First-principles data

Crystal; Space group; System; Functional; Calculated bandgap [eV]; experimental value
ScAgAs2 (scandium silver arsenide); -; slab cut parallel to the (101) plane, thickness t ≈ 11 Å (ordered-cell indices), Li substitution at the outermost Ag sites; DFT (PBEsol); 0.00; -
gallium selenide; C2/m; 2D sheet, 2 monolayers; GLLB-SC; 2.83; GaSe (trilayer, P-6m2): band gap 2.3 eV (few layers, film, 3 layers, scanning tunnelling spectroscopy)
NaLi2Sb (sodium lithium antimonide); Fm-3m; (110) face, thickness t = 12.0 Å; HISS+SOC; 1.29; -
ScZr2P (scandium zirconium phosphide); Cmcm; (001) face, thickness t = 12.5 Å; hybrid DFT (HSE06); 0.00; -
CsBi2F7 (cesium bismuth fluoride); -; slab cut parallel to the (100) plane, ≈7-Å-thick layer, indices in the ordered crystal's lattice basis; hybrid DFT (HSE06); 5.08; -
La3FeC3 (lanthanum iron carbide); Cmcm; (010) face, thickness t = 10.6 Å; DFT (r2SCAN); 0.00; -
La2Ta2O5Se2; I4/mmm; (101) face, thickness t = 4.0 Å; hybrid DFT (HSE06); 0.00; -
Mo3Co3Al2 intermetallic; R32; (10-10) face, thickness t = 6.0 Å; hybrid DFT (HSE06); 0.00; -